Calculated properties

Crystal	Symmetry	Case	Functional	Result	measured
TiCrAs	P-62m	compare: mixture	LDA	volume in the local-density approximation 13.25 Å³ per atom; LDA formation energy -0.677 eV/atom; largest magnetic moment on any atom from DFT-LDA 0.00 μ_B	-
HfZr2C3	P-3m1	compare: mixture	LDA	volume in the local-density approximation 12.31 Å³ per atom; LDA formation energy -0.957 eV/atom	-
CrNi4	I4/m	compare: elements	LDA	volume in the local-density approximation 10.09 Å³ per atom; LDA formation energy -0.046 eV/atom; largest magnetic moment on any atom from DFT-LDA 0.00 μ_B	-
CaAg	Cmcm	compare: elements	LDA	volume in the local-density approximation 24.46 Å³ per atom; LDA formation energy -0.340 eV/atom	volume = 27.22 Å³/atom (diffraction), formation enthalpy = -56 kJ/mol, or -0.2902 eV/atom (alpha-TlI type, solution calorimetry)
α-ThSi2-type LaGe2	I41/amd	compare: elements	LDA	volume in the local-density approximation 22.67 Å³ per atom; LDA formation energy -0.732 eV/atom	-
ZrTi5N6	C2/m	compare: mixture	LDA	volume in the local-density approximation 9.53 Å³ per atom; LDA formation energy -2.108 eV/atom	-